Computed values

compound  space group  case  method  remark  result  lab value
AuSr2  Fm-3m, No. 225  -  GGA-PBEsol  -  formation energy -0.48 eV/atom  -
MoS6Se2SnTa2  Pm, No. 6  1 + 1 superlattice  PBEsol+DMFT  -  maximum long-time d-shell magnetic moment in the paramagnetic phase 0.142 μB; largest instantaneous d-shell magnetic moment 1.774 μB; ratio of the quasiparticle effective mass to the band mass 1.038  -
Ba3SSeTe  P2/c, No. 13  2 + 2 superlattice  WC  doubtful  electron effective mass 0.35 m0  -
Au3Sn  Imm2, No. 44  -  rev-vdW-DF2  doubtful: it includes the strain energy of another functional's geometry  formation energy -0.03 eV/atom  -
indium niobate (InNbO4)  Cmcm, No. 63  -  HSE06+BSE  -  binding energy E_bind of the lowest momentum-direct exciton 0.616 eV; index of refraction n at a wavelength of 589 nm accounting for electron-hole attraction 2.011  -
Mo2Nb3TaTi  R3m, No. 160  1 + 1 superlattice  HISS  -  volume 16.9 Å³ per atom  -
CoZr2  I4/mmm, No. 139  -  GGA-PBEsol  -  volume 17.6 Å³ per atom  CoZr2 (I4/mcm): volume 18.62 Å³/atom (diffraction)
Co4MgZr  F-43m, No. 216  -  LDA  -  magnetic moment 0.12 μB/atom  -
GeSb2Se4  -  sheet, two layers, parallel, Se over Ge  rev-vdW-DF2  doubtful: the k-mesh, or the interpolation on it, may be too coarse  WF 5.76 eV  -
Al4CoFe  P4/mmm, No. 123  -  HSE  -  magnetic moment 0.17 μB/atom  -
AlAuCuSc4Zn  R3m, No. 160  1 + 1 superlattice  MACE-MPA-0 (machine-learned potential)  -  Debye temperature ΘD from the average sound velocity 325.0 K  -
IrIn2Sn2  Aea2  1 + 1 superlattice  PET-MAD-S 1.6 (machine-learned potential)  -  formation energy -0.19 eV/atom  -
LaN4Rb2Re  I-4, No. 82  -  HSE  -  calculated band-gap energy 2.92 eV  -
Pt2Sb2Sr  P4/nmm, No. 129  -  r2SCAN+rVV10  -  density of states within about 0.4 eV of the Fermi energy 0.463 states/eV per atom  -
AsNbP  P2/m, No. 10  1 + 1 superlattice  TM  -  volume 16.7 Å³ per atom  -
NiZr  P21/m, No. 11  -  GGA-PBEsol  -  volume 16.2 Å³ per atom  NiZr (Cmcm): volume 16.65 Å³/atom (diffraction)